perovskite lanthanum yttriate, +2.4% biaxial strain in the (001) plane; r2SCAN; unit-cell parameter a: 6.235 Å; lattice parameter b: 8.731 Å; c-axis lattice parameter: 5.761 Å; theoretical density: 5.841 g/cm³; average nearest-neighbor distance ⟨d_NN⟩: 2.288 Å; minimum distance from Y to its nearest neighbors: 2.247 Å [expt.: LaYO3 (orthorhombic perovskite, Pnma): a = 5.89, b = 6.086, c = 8.511 Å (Pbnm setting, on the paper's own axes)]
Al₂AgCuC₂O₂Cl₈ [P1], -1.5% uniaxial strain along [010]; r²SCAN+D3(BJ); unit-cell parameter a: 6.921 Å; lattice parameter b: 6.872 Å; c-axis lattice parameter: 8.516 Å; theoretical density: 2.497 g/cm³; average nearest-neighbor distance ⟨d_NN⟩: 1.862 Å; minimum distance from O to its nearest neighbors: 1.124 Å
Sc₂CH₂ [P-3m1], -0.5% biaxial strain in the (0001) plane; r2SCAN; unit-cell parameter a: 3.347 Å; c-axis lattice parameter: 5.515 Å; theoretical density: 3.226 g/cm³; average nearest-neighbor distance ⟨d_NN⟩: 2.161 Å; minimum distance from Sc to its nearest neighbors: 2.128 Å; longest Sc bond length in the first coordination shell: 2.296 Å
orthorhombic indium orthovanadate; r2SCAN; unit-cell parameter a: 5.756 Å; lattice parameter b: 8.519 Å; c-axis lattice parameter: 6.661 Å; theoretical density: 4.672 g/cm³; average nearest-neighbor distance ⟨d_NN⟩: 1.781 Å [expt.: a = 5.733, b = 8.501, c = 6.559 Å (powder XRD, on the paper's own axes); InVO4 (phase not stated): density 4.61 g/cm³ (crystalline phase)]
tetragonal yttrium dicarbide, +2% uniaxial strain along [110]; r2SCAN; unit-cell parameter a: 3.706 Å; c-axis lattice parameter: 6.179 Å; theoretical density: 4.421 g/cm³; average nearest-neighbor distance ⟨d_NN⟩: 1.676 Å; minimum distance from Y to its nearest neighbors: 2.443 Å; longest Y bond length in the first coordination shell: 2.729 Å [expt.: unstrained YC2 (CaC2 type, I4/mmm): density 4.528 g/cm³; unstrained YC2 (I4/mmm): a = 3.664, c = 6.169 Å (diffraction)]
Hg₂MgTe₃ [Imm2], at 6 GPa; HSE06; unit-cell parameter a: 4.479 Å; lattice parameter b: 13.31 Å; c-axis lattice parameter: 6.229 Å; theoretical density: 7.227 g/cm³; average nearest-neighbor distance ⟨d_NN⟩: 2.697 Å; minimum distance from Hg to its nearest neighbors: 2.736 Å
MnP-type platinum monogermanide; PBEsol; unit-cell parameter a: 5.733 Å; lattice parameter b: 3.706 Å; c-axis lattice parameter: 6.091 Å; theoretical density: 13.74 g/cm³; average nearest-neighbor distance ⟨d_NN⟩: 2.484 Å; average nearest-neighbor distance around Ge (CN = 6): 2.582 Å [expt.: a = 5.719, b = 3.697, c = 6.084 Å (diffraction, on the paper's own axes)]
AuPd₂La [P4/mmm]; r2SCAN; unit-cell parameter a: 4.354 Å; c-axis lattice parameter: 4.120 Å; theoretical density: 11.67 g/cm³; average nearest-neighbor distance ⟨d_NN⟩: 2.997 Å
Cd₄BeTe₅ [I-4], at 2 GPa; r2SCAN; unit-cell parameter a: 9.900 Å; c-axis lattice parameter: 6.307 Å; theoretical density: 5.892 g/cm³; average nearest-neighbor distance ⟨d_NN⟩: 2.613 Å; mean first-shell distance at the Te site: 2.613 Å
Rb2MgCdAs2 [P-4m2]; r2SCAN; unit-cell parameter a: 4.605 Å; c-axis lattice parameter: 8.226 Å; theoretical density: 4.354 g/cm³; average nearest-neighbor distance ⟨d_NN⟩: 3.025 Å
BaP [C2/m]; PBEsol; unit-cell parameter a: 10.98 Å; lattice parameter b: 4.410 Å; c-axis lattice parameter: 4.905 Å; theoretical density: 4.753 g/cm³; average nearest-neighbor distance ⟨d_NN⟩: 2.693 Å; ∠(a, c) of the conventional cell: 98.14 deg
GaBP₂ [P3m1], +1.5% biaxial strain in the (0001) plane; HSE06; unit-cell parameter a: 3.558 Å; c-axis lattice parameter: 11.81 Å; theoretical density: 3.657 g/cm³; average nearest-neighbor distance ⟨d_NN⟩: 2.110 Å; minimum distance from P to its nearest neighbors: 1.977 Å; longest P bond length in the first coordination shell: 2.356 Å